Calculated properties

## C11H12FIN4O3 (space group P1, #1), at 2 GPa
rVV10 results
remark: without LO-TO splitting
highest optical phonon frequency at Γ: 3533 cm^-1

## NiAg8In5 (space group Amm2, #38), ε_biax = -1.5% in the (001) plane
r2SCAN meta-GGA results
V/N: 18 Å^3/atom

## PtAu2Ag4 (space group Cmmm, #65)
DFT-LDA results
average DOS within approximately ±0.2 eV of the Fermi level: 0.301 states/eV per atom

## Pb2NbN3 (space group C2/c, #15)
HSE03 results
calculated E_g: 1.8 eV

## Cd2Zn4S2TeSe3 (space group Cm)
r2SCAN meta-GGA results
effective mass of electrons: 0.13 mₑ

## Li7Mg5Ni4Ag2 (space group Cm, #8), ε_biax = -1% in the (001) plane
HSE06 hybrid DFT results
average DOS within approximately ±0.4 eV of the Fermi level: 0.314 states/eV per atom

## Co3Ni7 (space group Amm2, #38), ε_[100] = -1%, uniaxial
GGA-PBEsol results
average DOS within approximately ±0.2 eV of the Fermi level: 1.281 states/eV per atom
spin polarisation near the Fermi level: -75.41 %
highest spin moment of any atom: 1.683 μ_B
strain energy: 0.666 meV per atom
stress along the uniaxial loading direction (positive for tension): -1.855 GPa

## CaAu2Sn7 (space group I4/mmm, #139)
MACE-MPA-0 (machine-learned potential) results
V/N: 27 Å^3/atom

## plutonium disilicide (space group Cmmm, #65)
optB86b-vdW results
highest spin moment of any atom: 4.970 μ_B

## V4CuNi3 (space group Fmm2), -0.75% biaxial strain in the (001) plane
PET-OMAD-S (machine-learned potential) results
V/N: 12 Å^3/atom

## K5AgO2Se (space group P4/mmm, #123), ε_[001] = -2%, uniaxial
MS1 results
calculated E_g (direct): 2.100 eV

## Ru2CoNi2Al3 (space group R3m, #160), under uniaxial strain of +3% in the [1-100] direction, other dimensions fixed
HSE06 hybrid DFT results
calculated E_g: 0.0 eV

## Mn2V2Se3S3 (space group Pm, #6), in the unit cell of Co2V2Se3S3
GGA-PBEsol results
average DOS within approximately ±0.2 eV of the Fermi level: 0.740 states/eV per atom
spin polarisation near the Fermi level: -13.63 %
highest spin moment of any atom: 2.400 μ_B

## Sn3Ge3Si2 (space group R3m)
vdW-DF results
remark: doubtful: it includes the strain energy of another functional's geometry
E_f: 0.2 eV/atom

## C (space group C2/m), -1% uniaxial strain along [100]
MEAM (force field) results
remark: doubtful: it relaxed to a cell whose proportions differ from the given one's by over 8%
V/N: 6 Å^3/atom
measured: unstrained C (Fd-3m): volume 5.67 Å³/atom (diffraction)

## MnCo2Zn (space group Fm-3m)
r2SCAN meta-GGA results
calculated E_g: 0.0 eV